When barium antimonide (Ba2Sb) (I4/mmm) is calculated with r2SCAN+SOC (remark: doubtful), the average DOS within approximately ±0.4 eV of the Fermi level is 0.549 states/eV per atom.
When potassium zinc zirconium sulfide (K2ZnZrS4) (P2/m) is calculated with r2SCAN meta-GGA, the E_f is -1.5 eV/atom.
We ran HSE06+BSE on CsMgBeF5 (P1) and found that its binding energy E_bind of the lowest momentum-direct exciton is 2.347 eV, its lowest bright exciton energy is 5.887 eV and its RI at 589 nm (incl. excitons) is 1.410.
We ran HSE06 hybrid DFT on TiPdCuIn intermetallic (F-43m) and found that its lowest Γ-point phonon frequency excluding acoustic modes (imaginary reported as negative) is 116.6 1/cm.
When NbCu3 intermetallic (P4/mmm) is calculated with PET-OMAD-S (machine-learned potential), the C44 is 99.65 GPa, the Poisson's ratio (Voigt–Reuss–Hill average) is 0.342, the vL (polycrystal) is 4.939 km s⁻¹, the transverse acoustic velocity vT in polycrystalline form is 2.422 km s⁻¹ and the θD^el is 344.7 K.
We ran DFT-LDA on CdHg4STe4 (Imm2) (remark: without LO-TO splitting) and found that its highest optical phonon frequency at Γ is 239 1/cm.
When scandium titanium tin nitride (Sc2TiSnN) (P4/mmm) is calculated with r2SCAN meta-GGA (remark: doubtful: a missing or small moment may come from starting with too little spin, or none), the average DOS within approximately ±0.2 eV of the Fermi level is 0.836 states/eV per atom.
We ran r2SCAN meta-GGA on Pb4SeTe3 (P4/mmm) and found that its lowest Γ-point phonon frequency excluding acoustic modes (imaginary reported as negative) is -53.38 1/cm.
We ran Stillinger-Weber (force field) on Zn4SSeTe2 (Amm2) and found that its lowest Γ-point phonon frequency excluding acoustic modes (imaginary reported as negative) is 70.61 1/cm.
We ran PET-OMAD-S (machine-learned potential) on ZrHf2Ru intermetallic (P4mm) and found that its C44 is 61.47 GPa, its Poisson's ratio (Voigt–Reuss–Hill average) is 0.298, its vL (polycrystal) is 4.024 km s⁻¹, its transverse acoustic velocity vT in polycrystalline form is 2.158 km s⁻¹ and its θD^el is 268.3 K.
We ran DFT (PBEsol) on Ti2TaMoNb2C6 (C2) and found that its lowest Γ-point phonon frequency excluding acoustic modes (imaginary reported as negative) is 109.8 1/cm.
We ran HSE06 hybrid DFT on LiZrNO (Pmmn) and found that its volumetric mass density is 4.899 g/cm³, its average distance from each atom to its closest neighbor is 2.142 Å, its a is 3.210 Å, its lattice constant b is 4.299 Å, its c-axis lattice parameter is 6.297 Å and its average nearest-neighbor distance at the 6-coordinate Zr site is 2.168 Å.
When chromium(II) sulfide (P63/mmc) is calculated with r2SCAN+SOC (remark: not the ground state), the average DOS within approximately ±0.2 eV of the Fermi level is 0.415 states/eV per atom, the largest on-site spin moment is 3.827 μB and the maximum on-site orbital magnetic moment (absolute value) is 0.018 μB. In the lab, CrS (monoclinic, C2/c) shows an ordered moment of 3.4 μB (for Cr, neutron diffraction).
We ran PET-MAD-S 1.6 (machine-learned potential) on Al3As2Sb (Pmn21) and found that its G_Hill is 35.49 GPa, its modulus of elasticity (Hill average) is 89.17 GPa, its Poisson's ratio (Voigt–Reuss–Hill average) is 0.256, its Vickers hardness predicted by an empirical model is 5.359 GPa, its vL (polycrystal) is 5.267 km s⁻¹ and its transverse acoustic velocity vT in polycrystalline form is 3.015 km s⁻¹.
When InAlPAs (Pmm2) (-1.5% uniaxial deformation along [001]) is calculated with PET-MAD-S 1.6 (machine-learned potential), the lowest Γ-point phonon frequency excluding acoustic modes (imaginary reported as negative) is 51.54 1/cm.
We ran PET-OMAD-S (machine-learned potential) on Ru2RhAg intermetallic (Pmmm) and found that its mean atomic volume is 14 A^3/atom.
We ran r2SCAN+D3(BJ) on yttrium nitride (Y3N2) (R-3m) (remark: without LO-TO splitting) and found that its highest optical phonon frequency at Γ is 453 1/cm.
When cadmium metastannate (R3c) is calculated with PET-OMAD-S (machine-learned potential), the lowest Γ-point phonon frequency excluding acoustic modes (imaginary reported as negative) is 101.5 1/cm, the orientation-averaged phonon thermal conductivity at room temperature is 6.014 W m⁻¹ K⁻¹, the κL (⊥ c, 300 K) is 6.315 W m⁻¹ K⁻¹, the c-axis component of the lattice thermal conductivity tensor at room temperature is 5.413 W m⁻¹ K⁻¹ and the Tr(κL)/3 at room temperature with zero isotopic mass variance is 6.069 W m⁻¹ K⁻¹.
When AgAlS2 (R-3m) is calculated with PET-MAD-S 1.6 (machine-learned potential), the mean atomic volume is 20 A^3/atom. In experiments on AgAlS2 (P3m1), the volume is 18.14 Å³/atom (diffraction).
When Al6P5As (C222) is calculated with M11-L, the me* is 0.41 mₑ.
We ran r2SCAN meta-GGA on Ag2SbOF5 (Imm2) (remark: doubtful) and found that its harmonic mean of the directional hole effective masses is 8.910 mₑ.
When magnesium lead mercury telluride (MgPb2HgTe4) (P2/m) is calculated with DFT (PBEsol), the lowest Γ-point phonon frequency excluding acoustic modes (imaginary reported as negative) is 18.71 1/cm.
When TiV2Mo9 intermetallic (Immm) is calculated with r2SCAN meta-GGA, the Ti–neighbour distance averaged over the 8 closest atoms is 2.720 Å.
We ran DFT (PBEsol) on rubidium thorium gold telluride (Rb2ThAu2Te4) (C2/m) (remark: doubtful) and found that its mean atomic volume is 34 A^3/atom.
We ran PET-MAD-S 1.6 (machine-learned potential) on vanadium tungsten phosphide (VWP2) (Pmc21) and found that its G_Hill is 120.4 GPa, its modulus of elasticity (Hill average) is 292.6 GPa, its Poisson's ratio (Voigt–Reuss–Hill average) is 0.215, its vL (polycrystal) is 6.121 km s⁻¹, its transverse acoustic velocity vT in polycrystalline form is 3.689 km s⁻¹ and its θD^el is 504.8 K.
When Ba3OS2 (P-3m1) (+0.8% uniaxial deformation along [1-100]) is calculated with r2SCAN meta-GGA (remark: without LO-TO splitting), the highest optical phonon frequency at Γ is 299 1/cm.
We ran PBEsol0 on cesium tin bromide (I4/mcm) and found that its calculated band gap Eg is 1.5 eV.
When Cd3Zn2Se2Te3 (Imm2) (+2% biaxial strain in the (010) plane, other dimensions held) is calculated with r2SCAN meta-GGA, the calculated min. direct gap is 0.962 eV.
We ran DFT-LDA on potassium lithium zirconium fluoride (KLiZrF6) (P312) and found that its mean atomic volume is 15 A^3/atom.
We ran optB88-vdW on HfTeH2 (R3m) (remark: without LO-TO splitting) and found that its highest optical phonon frequency at Γ is 1272 1/cm.
We ran r2SCAN meta-GGA on InSiP (R3m) and found that its harmonic mean of the directional hole effective masses is 0.240 mₑ.
When Na3TeO4Cl (P-43m) is calculated with DFT (PBEsol) (remark: doubtful), the harmonic mean of the directional hole effective masses is 2.987 mₑ.